At the GGA-PBEsol level, HfZrO4 (space group P-4m2) shows a total (electronic + ionic) dielectric constant of 55.3. When Hf0.5Zr0.5O2 (ferroelectric orthorhombic, Pca21) is measured, the static permittivity is 40 (film, 10 nm, C-V measurement).